First-principles data

the cesium telluride Cs8Te in Fm-3m (spin-restricted) was studied in GGA-PBE, where its volume equals 105 Å³ per atom.
Within r²SCAN+U, the manganese iron oxide MnFe5O8 in C2/m is found to have a volume of 11 Å³ per atom.
Sn2OTe in P21/m was studied in r²SCAN+rVV10, where its volume equals 25 Å³ per atom.
Within HSE06, the rubidium thallium lutetium fluoride Rb2TlLu2F9 in P-3m1 is found to have a volume of 18 Å³ per atom.
AuSCl in P21/m was studied in HSE06+D3, where its volume equals 21 Å³ per atom.
the lanthanum cobalt oxide LaCoO3 in P-1 was studied in r²SCAN+U, where its volume equals 11 Å³ per atom. Experimentally, LaCoO3 (Pm-3m) has a volume of 11.15 Å³/atom (diffraction).
intermetallic ScCoGaAl4 in P4/mmm was studied in r²SCAN, where its volume equals 16 Å³ per atom.
Within HSE06+D3, Tl2S in P-3 is found to have a volume of 28 Å³ per atom. As measured, Tl2S (R3) has a volume of 28.91 Å³/atom (diffraction).
intermetallic TiCo2Pt in P4/mmm was studied in r²SCAN, where its volume equals 13 Å³ per atom.
Y2NH3 in P-3m1 was studied in r²SCANh, where its volume equals 10 Å³ per atom.
the thallium copper beryllium chloride Tl2CuBeCl6 in P-1 was studied in r²SCAN+rVV10, where its volume equals 24 Å³ per atom.
Within r²SCAN, the niobium ruthenium phosphide Nb4RuP in I422 is found to have a volume of 16 Å³ per atom.
the praseodymium cobalt boride Pr3Co11B4 in P6/mmm was studied in GGA-PBE, where its volume equals 12 Å³ per atom. As measured, it has a volume of 12.41 Å³/atom (diffraction).
Within r²SCAN, intermetallic Gd3ZnGa2Al3 in P-62m is found to have a volume of 21 Å³ per atom.
Within r²SCAN+rVV10, Cs3Ag3P2 in R-3m is found to have a volume of 31 Å³ per atom.
Ti3PO2 in P-3m1 was studied in r²SCAN, where its volume equals 12 Å³ per atom.
the strontium chromium ruthenium oxide Sr2CrRuO6 in Cmc21 was studied in r²SCAN+U, where its volume equals 12 Å³ per atom.
the zinc aluminum telluride ZnAl2Te4 in C2221 was studied in r²SCAN, where its volume equals 32 Å³ per atom.
Within r²SCAN, intermetallic Nb2V2IrAl in Cmcm is found to have a volume of 15 Å³ per atom.
SiHS in P21/c was studied in r²SCAN, where its volume equals 19 Å³ per atom.
Within r²SCAN, Cr4Si2N7 in P-3m1 is found to have a volume of 10 Å³ per atom.
Within r²SCAN, intermetallic MnNi4Sn in F-43m is found to have a volume of 13 Å³ per atom.
Within r²SCAN, the palladium beryllium boride PdBe3B in R3m is found to have a volume of 10 Å³ per atom.
the cobalt nickel beryllium boride Co3NiBeB3 in Pmn21 was studied in GGA-PBEsol, where its volume equals 8 Å³ per atom.
Within r²SCAN, the niobium oxide Nb3O7 in I-4m2 is found to have a volume of 14 Å³ per atom.
Cs2AgAu in R-3m was studied in r²SCAN+rVV10, where its volume equals 48 Å³ per atom.
the lithium tantalum sulfide Li3TaS4 in P42/nmc was studied in r²SCAN, where its volume equals 22 Å³ per atom.
Within r²SCAN, the barium lanthanum copper selenide BaLaCuSe3 in Cmcm is found to have a volume of 28 Å³ per atom.
Within r²SCAN+rVV10, SeO2 in Pmc21 is found to have a volume of 16 Å³ per atom. Experimentally, SeO2 (P42/mbc) has a volume of 14.58 Å³/atom (139 K, diffraction).
Cd(OH)Br in P63mc was studied in r²SCAN+D4, where its volume equals 16 Å³ per atom.
Within r²SCAN+rVV10, PbLu2Se4 in P2/m is found to have a volume of 28 Å³ per atom.
the barium gold nitride Ba2AuN in Cmcm was studied in r²SCAN+rVV10, where its volume equals 27 Å³ per atom.